First-principles data

ordered In₀.₂₅Al₀.₇₅P₀.₅As₀.₅ in R3m, pressure: 6 GPa by r²SCAN -> a-axis length 3.929 Å, cell length c 38.52 Å, D_calc 3.942 g cm⁻³, mean nearest-neighbour distance 2.363 Å, minimum first-shell coordination distance d_min of In 2.457 Å, longest In bond length in the first coordination shell 2.568 Å
InNbO4 in P2/c, at 8 GPa by HSE06 -> a-axis length 4.800 Å, b 5.688 Å, cell length c 5.073 Å, D_calc 6.517 g cm⁻³, mean nearest-neighbour distance 1.929 Å, minimum first-shell coordination distance d_min of O 1.860 Å; vs observed: InNbO4 (P2/c): a = 4.836, b = 5.771, c = 5.144 Å (powder X-ray diffraction, on the paper's own axes)